First-principles data

rev-vdW-DF2 run on AlB2P3 (Cmcm), P = 3 GPa finished: cell volume per atom = 16.3 Å³/atom
DFT-PBE run on CoFe6Mn (P4/mmm), ordered, space group P4/mmm, 0% unlike pairs finished: cell volume per atom = 11.4 Å³/atom
PET-OMat-S (machine-learned potential) run on Si2TaTi (R-3m), -3% isotropic strain within the (0001) plane finished: cell volume per atom = 16.5 Å³/atom
vdW-DF run on BaSeTe (Fmmm) finished: cell volume per atom = 38.7 Å³/atom
DFT-PBE run on Sr2SnTiO6 (I4/m) finished: cell volume per atom = 13.2 Å³/atom
PET-OMat-S (machine-learned potential) run on NaTl-type CdLi (Fd-3m) finished: cell volume per atom = 19.2 Å³/atom
DFT-PBE run on rock-salt FRb (Fm-3m), -2% isotropic strain within the (110) plane finished: cell volume per atom = 23.1 Å³/atom; vs measured: unstrained FRb (Fm-3m): volume 22.43 Å³/atom (diffraction)
PBE+D3(BJ) run on MoReP2Br2 (P-6m2) finished: cell volume per atom = 17.9 Å³/atom
PET-OMat-S (machine-learned potential) run on ordered Si0.5Ge0.2Sn0.3 (Cm), +3% isotropic strain within the (001) plane finished: cell volume per atom = 26.0 Å³/atom
DFT-PBE run on CoAl (R-3m), spins alternating (0001) planes finished: cell volume per atom = 12.4 Å³/atom
DFT-PBE run on ordered Sn0.25Ge0.125Si0.625 (R3m), -1% isotropic strain within the (100) plane finished: cell volume per atom = 24.2 Å³/atom
SevenNet-l3i5 (machine-learned potential) run on ordered Ba0.5Sr0.5RuO3 (Amm2) finished: cell volume per atom = 13.1 Å³/atom
r2SCAN+rVV10 run on Cl2Mn (C2/m) finished: cell volume per atom = 22.5 Å³/atom
PET-OMat-S (machine-learned potential) run on ordered Ba0.5Sr0.5In2As2 (P-3m1) finished: cell volume per atom = 30.3 Å³/atom
r2SCAN+D3(BJ) run on Hg2TeO3 (Pma2), at 0.5 GPa finished: cell volume per atom = 19.2 Å³/atom; vs measured: Hg2TeO3 (Pma2) at ambient pressure: volume 19.69 Å³/atom (diffraction)
SevenNet-0 (machine-learned potential) run on PtZnZr6 (Pm-3) finished: cell volume per atom = 20.5 Å³/atom